HSE06 hybrid DFT gives a neutral Y monovacancy (VY) in rhombohedral YInSe₂ (space group R3m) (supercell size: 28 atoms) a calculated largest eigenvalue gap in the neighborhood of the Fermi level of 0.806 eV and a calculated electronic gap between occupied and empty levels of 0.000 eV.

rVV10 gives substitutional Cs on the Tl site (CsTl) (4-fold site) in monoclinic Tl₄ZrS₄ (space group C2/m) (sublattice concentration 1/12) a calculated largest eigenvalue gap in the neighborhood of the Fermi level of 1.259 eV and a calculated electronic gap between occupied and empty levels of 1.259 eV.

RS-DDH predicts that a neutral O monovacancy (VO) (next to 2 Ga and 1 Ta) in tetragonal GaTaO₄ (space group I4₁md) (supercell size: 48 atoms) has a calculated largest eigenvalue gap in the neighborhood of the Fermi level of 3.318 eV and a calculated electronic gap between occupied and empty levels of 3.318 eV. Measurements on undoped GaTaO4 (P2/c) find a band gap of 4.61 eV (powder, diffuse reflectance).

r2SCAN0 predicts that substitutional Si on the O site (SiO) (next to 1 Ge) in hexagonal Bi₂Ge₃O₉ (space group P6₃/m) (sublattice concentration 1/18) has a calculated largest eigenvalue gap in the neighborhood of the Fermi level of 3.120 eV and a calculated electronic gap between occupied and empty levels of 3.120 eV.

r2SCAN meta-GGA gives Cl substituting for F (2-fold site) in SrYF5 (space group C2/c) (1 in 20) a calculated largest eigenvalue gap in the neighborhood of the Fermi level of 7.274 eV and a calculated electronic gap between occupied and empty levels of 7.274 eV.

HSE06 hybrid DFT gives La substituting for Ba in BaCuN (space group P42/mmc) (1 in 8) a calculated largest eigenvalue gap in the neighborhood of the Fermi level of 0.255 eV and a calculated electronic gap between occupied and empty levels of 0.000 eV.

HSE06 hybrid DFT gives substitutional Pt on the Pb site (PtPb) in scrutinyite (PbO₂) (sublattice concentration 1/8) a calculated largest eigenvalue gap in the neighborhood of the Fermi level of 0.217 eV and a calculated electronic gap between occupied and empty levels of 0.106 eV. Measurements on undoped PbO2 (β, P42/mnm) find an optical gap of 1.7 eV.

revTPSS gives the neutral S self-interstitial (Sᵢ) in triclinic Hg₂Zn₄S₃Se₃ (space group P1) (supercell size: 24 atoms) a calculated largest eigenvalue gap in the neighborhood of the Fermi level of 0.668 eV and a calculated electronic gap between occupied and empty levels of 0.668 eV.

r2SCAN meta-GGA gives substitutional Ag on the Cu site (AgCu) in orthorhombic MgCu₂SiS₄ (space group Pmn2₁) (dopant: Ag, 25%) a calculated largest eigenvalue gap in the neighborhood of the Fermi level of 2.107 eV and a calculated electronic gap between occupied and empty levels of 2.107 eV. Experiment gives undoped MgCu2SiS4 (Pmn21) a band gap of 3.2 eV (powder, UV/Vis/NIR diffuse reflectance).

HSE06 hybrid DFT predicts that substitutional Ge on the Si site (GeSi) (site 1 of 3) in orthorhombic TiSi₆C₇ (space group Imm2) (dopant: Ge, 16.7%) has a calculated largest eigenvalue gap in the neighborhood of the Fermi level of 1.844 eV and a calculated electronic gap between occupied and empty levels of 1.844 eV.

HSE06 hybrid DFT gives La2YScO6 (space group R3) a calculated largest eigenvalue gap in the neighborhood of the Fermi level of 5.486 eV and a calculated electronic gap between occupied and empty levels of 5.486 eV.

HSE06 hybrid DFT gives tetragonal Ga₇N₂P₅ (space group I4̄m2) a calculated largest eigenvalue gap in the neighborhood of the Fermi level of 1.175 eV and a calculated electronic gap between occupied and empty levels of 1.175 eV.